Compound	Space group	Case	Method	Remark	Result	measured
AgBe3ScS5	P3m1	-	r2SCAN	-	density ρ 3.35 g/cm^3; cohesive energy of the solid 4.57 eV atom⁻¹	-
tetragonal Be2Cu2Lu	I4/mmm	-	PBEsol	-	density ρ 8.12 g/cm^3; DOS at the Fermi level 0.57 per eV per atom	-
LiHf2Re	Fm-3m	-	r2SCAN	-	density ρ 13.04 g/cm^3; E_compound − E_competing phases 8 meV per atom; cohesive energy of the solid 5.65 eV atom⁻¹; DOS at the Fermi level 0.71 per eV per atom	-
orthorhombic Be2Zr2SiB	Pmmn	-	r2SCAN	-	intrinsic resistivity at 300 K 13.7 μΩ·cm	-
orthorhombic MnNa2I2Br2	Cmmm	-	r²SCAN+U, averaged at 300 K	-	average hole effective mass 1.01 m_0	-
K2In2SnO6	C2/m	-	HSE06	-	calculated band-gap energy 3.86 eV	-
tetragonal Nb5BaO8	P4/m	-	r2SCAN	-	average volume per atom 12.9 Å³ per atom	-
PbGaI5	P4/n	-	r²SCAN+rVV10	-	electron effective mass for density of states calculations 2.74 m_0; m*e along the lightest axis 0.28 m_0; maximum directional electron effective mass 2.88 m_0; CB to CB+1 separation ΔE at the CBM k-point 0.01 eV; hole DOS mass 2.15 m_0; smallest principal effective mass of holes 0.16 m_0	-
rhombohedral AgRb3Cs2Sb2	R-3m	element: Rb	PBEsol, harmonic	-	DFT-PBEsol per-axis ⟨u²⟩^(1/2) of Rb at T = 298 K 0.248 Å	-
cubic Cu4NiLu	F-43m	-	PBEsol	-	mean linear thermal expansion coefficient at 300 K (full QHA, PBEsol) 18.3 10⁻⁶/K; PBEsol percentage of the other modes' thermal expansion cancelled at 300 K by phonons that stiffen on expansion 0.0 %	-
orthorhombic GaLuGeO5	Pbam	-	r2SCAN	-	average volume per atom 10.7 Å³ per atom	-
trigonal LaGeI	P-3m1	-	LDA	-	average volume per atom 30.4 Å³ per atom	-
orthorhombic Ga2InLuO6	Ibca	-	r2SCAN	-	density ρ 7.48 g/cm^3; E_compound − E_competing phases 35 meV per atom; cohesive energy of the solid 5.41 eV atom⁻¹	-
tetragonal Ga2ZnMg2	I4/mmm	-	r2SCAN	-	magnetic moment per atom 0.00 μB per atom	-
paralaurionite (lead hydroxide chloride)	-	-	rev-vdW-DF2	-	magnetic moment per atom 0.00 μB per atom	-
tetragonal GaHf2	I4/mcm	-	r2SCAN	-	average volume per atom 19.6 Å³ per atom	volume 19.74 Å³/atom (diffraction)
monoclinic TlI3 (thallium(I) triiodide)	C2/m	-	r²SCAN+rVV10	-	ΔHf -0.34 eV atom⁻¹	-
orthorhombic GaZnLi	Pnma	-	r2SCAN	-	DOS at the Fermi level 0.18 per eV per atom	-
Cu2ZnSiSe4	I-4	-	r2SCAN	-	average volume per atom 21.1 Å³ per atom	-
PtBeZn	Cmcm	-	r2SCAN	-	E_compound − E_competing phases 55 meV per atom; DOS at the Fermi level 0.22 per eV per atom	-
La3PH4S	I4mm	-	r2SCAN	-	density ρ 5.08 g/cm^3; E_compound − E_competing phases 107 meV per atom; cohesive energy of the solid 4.29 eV atom⁻¹; DOS at the Fermi level 0.12 per eV per atom	-
delta-yttrium(II) hydride	-	-	anisotropic Eliashberg theory in r²SCAN	-	r2SCAN superconducting critical temperature from the anisotropic Eliashberg equations 0.0 K	-
rhombohedral HgCaO2	R-3m	-	r2SCAN	-	calculated lowest direct bandgap 3.33 eV	-
trigonal ZnLuCCl	P-3m1	-	r²SCAN+D4 with independent particles and r²SCAN+D4's gap, where absorption reaches 1 per μm	by direct transitions alone, 0.42 eV above the indirect gap	photon energy at α = 1 × 10⁴ cm⁻¹ 2.57 eV	-